crystal  symmetry  case  method  remark  result  expt.
Ta₂VCo₂Ni  C2/m  -  PBEsol  -  mean atomic volume 13 Å^3/atom  -
TiGeO4  Pmc21  -  PBEsol  -  Debye temperature from elastic wave velocities 358.4 K  -
Ti5WSb2  P-4m2  -  PBEsol  without LO-TO splitting  maximum zone-center phonon frequency (no LO-TO splitting) 300 1/cm  -
ZnHfO3  R-3  -  r2SCAN+D3(BJ)-ATM  doubtful  directionally averaged hole effective mass (harmonic mean) 1.576 m₀  -
Si5C  P3m1  -  MACE-MPA-0 (machine-learned potential)  -  mean atomic volume 17 Å^3/atom  -
TaWAl₂  Pm  -  HSE03  -  density of electronic states g(E) within roughly 0.2 eV on either side of the Fermi level 0.316 states/eV per atom; Fermi velocity averaged over the Fermi surface 6.010 10⁵ m/s  -
NaC (sodium carbide)  P-62m  -  r²SCAN  -  frequency of the lowest Γ-point optical mode (negative values denote imaginary frequencies) 114.8 1/cm; mean electronic dielectric constant ε_∞ 2.698; isotropically averaged refractive index n(λ → ∞) 1.643; birefringence (n_e − n_o) 0.140  -
MgRuNiAl  F-43m  -  r²SCAN  -  ρ(300 K) 5 micro-ohm cm  -
L12 MnZn₃  -  -  LDA+SOC  not the ground state  density of electronic states g(E) within roughly 0.2 eV on either side of the Fermi level 0.608 states/eV per atom; maximum local spin moment 2.493 μB; maximum absolute site-resolved orbital moment m_orb 0.012 μB  MnZn3 (α): ordered moment = 2.5 μB (for Mn, neutron diffraction)
Mg₂ZnCdPt₂O₈  Imm2  -  vdW-DF-cx  -  calculated smallest valence-to-conduction band gap at the same k-point 0.946 eV  -
MgCd₂Zn₂S₅  Imm2  +0.5% isotropic strain within the (001) plane  HSEsol  -  mean atomic volume 22 Å^3/atom  -
Ti4Mo3Cu  Pmmm  -  PBEsol  -  density of electronic states g(E) within roughly 0.2 eV on either side of the Fermi level 1.074 states/eV per atom; shear modulus (VRH average) 49.30 GPa; Young's modulus E in the Hill approximation 135.1 GPa; Hill-averaged Poisson ratio 0.370; longitudinal sound velocity v_l (polycrystalline) 5.636 km/s; aggregate shear-wave velocity V_S 2.559 km/s  -
KBrF₆ (potassium hexafluorobromate)  R-3m  -  HSE06  -  calculated band gap 5.3 eV  -
NiCuTe  F-43m  -1% isotropic strain within the (001) plane  optB86b-vdW  -  mean atomic volume 17 Å^3/atom  -
Ta₂Nb₂Pt  Cm  +3.6% uniaxial deformation along [010]  LDA  -  mean atomic volume 17 Å^3/atom  -
V₂NbSi₂  P4/mbm  in the unit cell of Ti₂NbSi₂  HSE06  -  calculated band gap 0.0 eV  -
CaCu2AgZn2  P-3m1  -  HSE03  without LO-TO splitting  maximum zone-center phonon frequency (no LO-TO splitting) 190 1/cm  -
ZrSi₂ (zirconium disilicide)  Cmcm  -  mBEEF  -  mean atomic volume 16 Å^3/atom  volume = 16.79 Å³/atom (diffraction)
GaAlBN₃  Imm2  -  PET-MAD-S 1.6 (machine-learned potential)  -  mean atomic volume 9 Å^3/atom  -
CsScS2  P-3m1  -  PET-OMat-S+D3(BJ) (machine-learned potential)  -  C44 24.28 GPa; Hill-averaged Poisson ratio 0.258; longitudinal sound velocity v_l (polycrystalline) 4.680 km/s; aggregate shear-wave velocity V_S 2.674 km/s; Debye temperature from elastic wave velocities 301.1 K  -
CdGaSbSe  R3m  -3% isotropic strain within the (0001) plane  PET-OMAD-S (machine-learned potential)  -  mean atomic volume 27 Å^3/atom  -
Al2PtPd  P4/mmm  -  HSE06  -  mean atomic volume 14 Å^3/atom  -
AgCu₂SbTe₄  I-42m  -  PBEsol  -  heat of formation 0.0 eV per atom  -
Ag2RhO2F  P-3m1  -  r²SCAN  -  heat of formation -0.8 eV per atom  -
Li₂ZrP₂  P-3m1  -  PET-OMat-S (machine-learned potential)  -  heat of formation -1.0 eV per atom  -
2H-YCuO₂  -  -0.8% uniaxial deformation along [0001]  DD-RSH-CAM  -  calculated band gap 5.0 eV  unstrained YCuO2 (phase not stated): optical gap = 3.5 eV
RbO₂Cl  Cmcm  in the unit cell of CsO₂Cl  PBEsol  -  mean electronic dielectric constant ε_∞ 2.385; isotropically averaged refractive index n(λ → ∞) 1.544  -
double perovskite MgLa₂GeO₆  -  +3% strain along the [11-20] axis, no transverse cell relaxation  PBEsol  -  calculated band gap 4.1 eV  -
AuInTe₂  P1  +1.6% equibiaxial strain in (001), other strain components zero  PBEsol  -  energy relative to the unstrained structure 3.417 meV per atom; average in-plane stress (tensile positive) 1.095 GPa  -
CdZn3Se3Te  P3m1  -0.75% uniaxial strain along [11-20]  WC  -  mean atomic volume 25 Å^3/atom  -
Zr₆In₃CAs₂  Cm  -  PBEsol  -  longitudinal sound velocity v_l (polycrystalline) 4.935 km/s; aggregate shear-wave velocity V_S 2.761 km/s; Debye temperature from elastic wave velocities 333.3 K  -
ZrTiSe₄  P2/m  -2% uniaxial deformation along [010]  HSE06+D3(BJ)  -  frequency of the lowest Γ-point optical mode (negative values denote imaginary frequencies) -76.85 1/cm  -